At the GGA-PBEsol level, B1 CdSe shows a volume per atom of 22.2 Å³ per atom. In experiments on CdSe (P63mc), the volume is 28.05 Å³/atom (diffraction).
At the GGA-PBEsol level, Sc₄N₃F₃ in #5 (+2% axial strain in the [100] direction) shows a calculated band gap of 1.74 eV.
At the PBE+U level, Cr₂Hg₂OF₆ in #141 shows a calculated Eg sampled on the k-grid (possibly larger than the full-zone gap, set to 0 when less than 0.1 eV) of 0.00 eV.
According to LDA, HfCd₂GeO₆ in #146 (external pressure of 4 GPa) has a calculated smallest direct gap of 2.163 eV.
According to GGA-PBE, Ga₇P₆As in #160 has a unit-cell parameter a of 3.918 angstrom, a c-axis length of 67.17 angstrom, a density of 4.178 g/cm³ and an average distance from each atom to its closest neighbor of 2.389 angstrom.
According to GGA-PBE, the Hf-Ni-Cu compound Hf₂NiCu in #38 (biaxial ε∥ = +0.8%, (010) plane) has an avg. Fermi velocity vF of 2.137 10⁵ m/s.
According to GGA-PBEsol, ordered Sn₀.₅Si₀.₅O₂ in #82 (in the GeSiO₄ lattice) has a min. optical phonon freq. at Γ (imag. as negative) of 140.0 1/cm, an ε∞ (isotropic average) of 2.882, an isotropically averaged refractive index n(λ → ∞) of 1.698 and a refractive index difference ne − no of 0.018.
At the PET-OMat-S (machine-learned potential) level, Ti₃WSi₃Ge in #6 (+2.4% biaxial (001) strain at constant perpendicular cell length) shows a strain-induced change in total energy of 15.63 meV per atom and an average in-plane stress (tensile positive) of 6.360 GPa.
According to PBE+D3(BJ), MoVSe₃S in #156 (external pressure of 3 GPa) has a net magnetization of 0.14 μB per atom.
At the PET-OMat-S (machine-learned potential) level, Si₂CGe in #160 shows an enthalpy of formation of 0.31 eV/atom.
According to GGA-PBEsol, Co2NiSi6 in Cmmm has a volume per atom of 12.6 Å³ per atom.
At the r²SCAN level, a sheet of ReSTe (remark: doubtful) shows a work function Φ of 3.79 eV.
According to GGA-PBEsol, InBNSb in #156 (biaxial ε∥ = +1.5%, (11-20) plane) has an εzz (z normal to the (11-20) plane) of -0.877 %.
At the LDA level, the lead sulfide PbS in #186 shows a volume per atom of 25.4 Å³ per atom. When PbS (Fm-3m) is measured, the volume is 25.86 Å³/atom (120 K, diffraction).
According to GGA-PBE, the Fe-Co-Pd-Ni compound Fe₂Co₃PdNi₂ in #25 (sheared by +3.6% between the [001] and [010] axes) has a calculated band gap of 0.00 eV.
According to GGA-PBE, ScAlIn2N4 in P2/m (+1% biaxial strain in the (001) plane) (remark: doubtful) has a static εr of 61.5.